First-principles data

tetragonal TiTaMo6 [P4/mmm, #123], lead-on-titanium substitution (PbTi), 1 in 4 by GGA-PBE (remark: doubtful) => substitution energy E_sub 3.23 eV
NbWMoS6 [Cm], sheet, 2 layers by GGA-PBEsol => electron work function 5.94 eV
rock-salt HfN [Fm-3m] by GGA-PBEsol => electronic density of states near the Fermi level (within about 0.4 eV) 0.302 states/eV per atom, modulus of rigidity (Hill average) 169.9 GPa, isotropic Young's modulus in the Voigt–Reuss–Hill (VRH) scheme 427.4 GPa, elastic modulus C11 648.1 GPa, elastic modulus C12 116.4 GPa, elastic modulus C44 125.0 GPa [lab value: shear modulus 202 GPa (cubic), Young's modulus 530 GPa (fcc), C11 679 GPa (295 K, neutron scattering), C12 119 GPa (295 K, neutron scattering), C44 150 GPa (295 K, neutron scattering)]
rhombohedral GeSb2Se4 [R-3m, #166], neutral vacancy on the selenium sublattice (VSe) (next to 3 Ge and 3 Se), 28-atom cell, from the pure elements by SCAN (remark: doubtful: it includes the strain energy of another functional's geometry) => formation energy 0.00 eV
rhombohedral SnAlInGeO6 [R3, #146] by LDA (remark: doubtful: it includes the strain energy of another functional's geometry) => ΔHf -2.09 eV atom⁻¹
epsilon-Ti2N [P42/mnm] by PET-OMAD-S (machine-learned potential) => atomic volume 12.0 Å3/atom [lab value: volume 12.37 Å³/atom (diffraction)]
cubic MgCu4Sn [F-43m, #216], neutral magnesium on the tin site (MgSn), 24-atom cell, from the pure elements by GGA-PBEsol => formation energy 0.25 eV
rock-salt ScP (001) surface [Fm-3m, #225], 5.3 Å film by rSCAN => electron work function 4.24 eV
tetragonal Ba2HfZrO6 [P4/mmm, #123] by GGA-PBE => computed largest energy gap near the Fermi level 3.321 eV, computed highest occupied to lowest unoccupied eigenvalue gap 3.321 eV
Ga7AlAs8 [Pm], neutral As vacancy (site 5 of 6), 32-atom cell by GGA-PBEsol (remark: doubtful) => cell spin magnetic moment 0.187 μ_B, maximum site-projected spin moment 0.017 μ_B
orthorhombic TaNbN2 (100) surface [Imm2, #44], 7.3 Å film by GGA-PBEsol => electron work function 4.29 eV
bcc Fe (111) surface [Im-3m, #229], 8.2 Å film by LDA => net magnetization 2.46 μ_B/atom
orthorhombic FeNi3B2 (110) surface [Fmm2, #42], 5.4 Å film by LDA (remark: not the ground state) => net magnetization 0.49 μ_B/atom
hexagonal Pd6Si2Ge [P-6, #174] by PET-OMAD-S (machine-learned potential) => B0 181 GPa
CaGeSi [R3m], (11-20) surface, 5.9 Å film by GGA-PBE => electronic density of states near the Fermi level (within about 0.2 eV) 0.757 states/eV per atom
hexagonal CaLiAs (10-10) surface [P-62m, #189], 12.4 Å film by GGA-PBE => electron affinity 2.13 eV
rhombohedral NbSiC2 [R3m, #160], neutral vacancy on the niobium sublattice (VNb), 28-atom cell by revPBE (remark: doubtful) => electronic density of states near the Fermi level (within about 0.4 eV) 0.269 states/eV per atom
rhombohedral GaAlN2 (11-20) surface [R3m, #160], 4.7 Å film by HSE06 => computed E_gap 2.55 eV
orthorhombic TiNbSi4 [Amm2, #38] by GGA-PBE => electronic density of states near the Fermi level (within about 0.2 eV) 0.416 states/eV per atom
tetragonal Fe2CoPd (110) surface [P4/mmm, #123], 3.8 Å film by GGA-PBEsol (remark: doubtful) => spin polarization near EF -59.61 %
orthorhombic W2MoGe2Si4 [Imm2, #44], neutral vacancy on the silicon sublattice (VSi) (next to 4 Ge, 1 Mo, 1 Si and 4 W), 27-atom cell by TPSS => electronic density of states near the Fermi level (within about 0.4 eV) 0.367 states/eV per atom
hexagonal Ta5NbN6 [P-62m, #189] by PET-MAD-S 1.6 (machine-learned potential) => B0 277 GPa
BaSi [Cmcm] by LDA => D(EF) 0.390 states/eV per atom
WSTe, atomically thin sheet by GGA-PBE (remark: doubtful) => electron affinity 4.47 eV